{"compound": "Sc2In3GaN6", "space_group": "Pm, no. 6", "system": "neutral In-on-Sc antisite defect (InSc) (site 2 of 2), simulation box of 24 atoms", "method": "SG4", "theoretical widest gap near the Fermi level [eV]": 0.483, "theoretical gap between filled and empty levels [eV]": 0.483}
{"compound": "Mg2TeO5", "space_group": "C2/c, no. 15", "system": "neutral Mg-on-Te antisite defect (MgTe), simulation box of 48 atoms", "method": "DFT (r2SCAN)", "remark": "doubtful", "theoretical widest gap near the Fermi level [eV]": 1.916}
{"compound": "ordered Ga0.5Al0.5As", "space_group": "Pm, no. 6", "system": "neutral As interstitial (As_i), simulation box of 48 atoms", "method": "GW (G₀W₀@r2SCAN)", "theoretical widest gap near the Fermi level [eV]": 0.857}
{"compound": "silicon carbide", "space_group": "P3m1, no. 156", "system": "O replacing C (OC) (site 1 of 5), 1 of 35 replaced", "method": "DD-PBE0", "theoretical widest gap near the Fermi level [eV]": 1.946, "experiment": "undoped SiC (4H, P63mc): band gap 3.2 eV (300 K)"}
{"compound": "M'-yttrium tantalate", "space_group": "P2/c, no. 13", "method": "HSE06@PBE", "theoretical widest gap near the Fermi level [eV]": 5.961, "theoretical gap between filled and empty levels [eV]": 5.961, "experiment": "optical gap 5.1 eV (at an unstated temperature, from absorption and luminescence, on a powder)"}
{"compound": "Ca2GeO4", "space_group": "Fddd", "method": "GW (G₀W₀@HSE06)", "theoretical widest gap near the Fermi level [eV]": 6.337, "theoretical gap between filled and empty levels [eV]": 6.337}
{"compound": "sodium tellurite", "space_group": "P2_1/c, no. 14", "system": "P replacing O (PO) (site 3 of 3), 1 of 24 replaced", "method": "hybrid DFT (HSE06)", "theoretical widest gap near the Fermi level [eV]": 2.165, "theoretical gap between filled and empty levels [eV]": 1.652, "net spin moment of the cell [μB]": 1, "largest spin moment on one atom [μB]": 0.484}
{"compound": "Al3P2As", "space_group": "P-4m2, no. 115", "system": "Pb replacing Al (PbAl) (site 4 of 4), 1 of 24 replaced", "method": "HISS", "theoretical widest gap near the Fermi level [eV]": 1.319, "theoretical gap between filled and empty levels [eV]": 0.000}
{"compound": "Ba2HgS3", "space_group": "Pnma, no. 62", "method": "hybrid DFT (HSE06)", "theoretical widest gap near the Fermi level [eV]": 2.369, "theoretical gap between filled and empty levels [eV]": 2.369}
{"compound": "Cd3ZnSTe3", "space_group": "R3m, no. 160", "system": "neutral Te interstitial (Te_i), simulation box of 32 atoms", "method": "DFT-LDA", "theoretical widest gap near the Fermi level [eV]": 0.442, "theoretical gap between filled and empty levels [eV]": 0.442}
{"compound": "BeAcGeH", "space_group": "P3m1, no. 156", "method": "hybrid DFT (HSE06)", "theoretical widest gap near the Fermi level [eV]": 0.999, "theoretical gap between filled and empty levels [eV]": 0.999}
{"compound": "cubic calcium metasilicate perovskite", "system": "Fe replacing Ca (FeCa), 1 of 8 replaced", "method": "DD-r2SCANH", "remark": "doubtful: the cell's symmetry or starting geometry may have kept it from a lower structure", "theoretical widest gap near the Fermi level [eV]": 4.973, "theoretical gap between filled and empty levels [eV]": 4.973}
{"compound": "Pb2Sn4S3Se3", "space_group": "P3m1, no. 156", "system": "Al replacing Sn (AlSn) (site 4 of 4), 1 of 12 replaced", "method": "hybrid DFT (HSE06)", "theoretical widest gap near the Fermi level [eV]": 0.526, "theoretical gap between filled and empty levels [eV]": 0.000}
{"compound": "PbSnS2", "space_group": "R3m, no. 160", "system": "Ge replacing Sn (GeSn), 1 of 7 replaced", "method": "hybrid DFT (HSE06)", "theoretical widest gap near the Fermi level [eV]": 0.812, "theoretical gap between filled and empty levels [eV]": 0.812, "experiment": "undoped PbSnS2 (Pnma): optical gap 1.05 eV"}
{"compound": "Zr2TiSe6", "system": "neutral Se vacancy in a sheet, 36-atom cell", "method": "DFT (r2SCAN)", "theoretical widest gap near the Fermi level [eV]": 0.862, "theoretical gap between filled and empty levels [eV]": 0.000}
{"compound": "KZnAs", "space_group": "P-6m2", "method": "HISS+SOC", "theoretical widest gap near the Fermi level [eV]": 1.313, "theoretical gap between filled and empty levels [eV]": 1.313}
{"compound": "scheelite calcium tungstate", "system": "Sb replacing W (SbW), 25% Sb substitution", "method": "DFT (PBEsol)", "theoretical widest gap near the Fermi level [eV]": 3.706, "theoretical gap between filled and empty levels [eV]": 0.000}
{"compound": "BaSc2ZrO6", "space_group": "Pmn21", "system": "Y substituting for Ba, 1 in 4", "method": "hybrid DFT (HSE06)", "theoretical widest gap near the Fermi level [eV]": 4.095, "theoretical gap between filled and empty levels [eV]": 1.442, "net spin moment of the cell [μB]": 1, "largest spin moment on one atom [μB]": 0.287}
{"compound": "SnN2", "space_group": "Pa-3", "system": "neutral N vacancy, 24-atom cell", "method": "r2SCAN+D3(BJ)-ATM", "remark": "doubtful", "theoretical widest gap near the Fermi level [eV]": 0.497}
{"compound": "Sr6SeTe5", "space_group": "C2/m, no. 12", "system": "Bi replacing Te (BiTe) (site 1 of 3), 1 of 15 replaced", "method": "HSE06+SOC", "remark": "doubtful", "theoretical widest gap near the Fermi level [eV]": 0.801, "net spin moment of the cell [μB]": 0.390, "largest spin moment on one atom [μB]": 0.125, "largest orbital moment on one atom, in size [μB]": 0.077}
{"compound": "LaLuNb2O8", "space_group": "P2, no. 3", "method": "DSH", "theoretical widest gap near the Fermi level [eV]": 6.054, "theoretical gap between filled and empty levels [eV]": 6.054}
{"compound": "Cu2TlAlSe4", "space_group": "I-42m", "system": "Mn substituting for Cu, 1 in 8", "method": "hybrid DFT (HSE06)", "remark": "doubtful: the moment doesn't fit the electron count, so bands are partly filled on this k-mesh", "theoretical widest gap near the Fermi level [eV]": 0.593, "theoretical gap between filled and empty levels [eV]": 0.000, "net spin moment of the cell [μB]": 5.25, "largest spin moment on one atom [μB]": 4.465}
{"compound": "CsSrN9", "space_group": "C2/c, no. 15", "system": "neutral Ar at an interstitial site (Ar_i), simulation box of 44 atoms", "method": "DFT (PBEsol)", "theoretical widest gap near the Fermi level [eV]": 3.756, "theoretical gap between filled and empty levels [eV]": 3.756}
{"compound": "Ga2Al5N7", "space_group": "C2/m, no. 12", "system": "C replacing N (CN) (next to 4 Al and 2 Ga), 1 of 21 replaced", "method": "DFT-LDA", "remark": "doubtful: the moment doesn't fit the electron count, so bands are partly filled on this k-mesh", "theoretical widest gap near the Fermi level [eV]": 2.222, "theoretical gap between filled and empty levels [eV]": 0.000}
{"compound": "MgCd3S3Te", "space_group": "Cm, no. 8", "system": "neutral S monovacancy (VS) (site 4 of 6), simulation box of 32 atoms", "method": "DFT-LDA", "theoretical widest gap near the Fermi level [eV]": 0.781, "theoretical gap between filled and empty levels [eV]": 0.781}
{"compound": "YCu2BiO2Se2", "space_group": "P4mm, no. 99", "method": "hybrid DFT (HSE06)", "theoretical widest gap near the Fermi level [eV]": 1.393, "theoretical gap between filled and empty levels [eV]": 1.393}
{"compound": "SnTe", "space_group": "Pnma", "system": "Se substituting for Te, 25% Se", "method": "DFT (r2SCAN)", "theoretical widest gap near the Fermi level [eV]": 0.551, "theoretical gap between filled and empty levels [eV]": 0.551, "experiment": "undoped SnTe (rock salt): band gap 0.18 eV (300 K, direct)"}
{"compound": "karrooite (magnesium dititanate)", "space_group": "Cmcm, no. 63", "system": "Se replacing O (SeO) (next to 1 Mg and 3 Ti), 1 of 30 replaced", "method": "HISS", "theoretical widest gap near the Fermi level [eV]": 3.628, "theoretical gap between filled and empty levels [eV]": 3.628, "experiment": "undoped MgTi2O5 (pseudobrookite, Cmcm): band gap 3.4 eV"}
{"compound": "Sn3S4Se2", "system": "nanosheet", "method": "hybrid DFT (HSE06)", "theoretical widest gap near the Fermi level [eV]": 1.792, "theoretical gap between filled and empty levels [eV]": 1.792}
{"compound": "La4Cu4O4SSe3", "space_group": "P4mm, no. 99", "method": "N12", "theoretical widest gap near the Fermi level [eV]": 1.494, "theoretical gap between filled and empty levels [eV]": 1.494}
{"compound": "bismuth dioxide", "space_group": "P-1, no. 2", "method": "DFT (PBEsol)", "theoretical widest gap near the Fermi level [eV]": 1.175, "theoretical gap between filled and empty levels [eV]": 1.175, "experiment": "BiO2 (C2/c): optical gap 2.0 eV (at an unstated temperature)"}
{"compound": "K2NiF4-type dicalcium silicate", "system": "H replacing O (HO) (next to 2 Si), 1 of 20 replaced", "method": "DFT (PBEsol)", "theoretical widest gap near the Fermi level [eV]": 4.159, "theoretical gap between filled and empty levels [eV]": 0.000}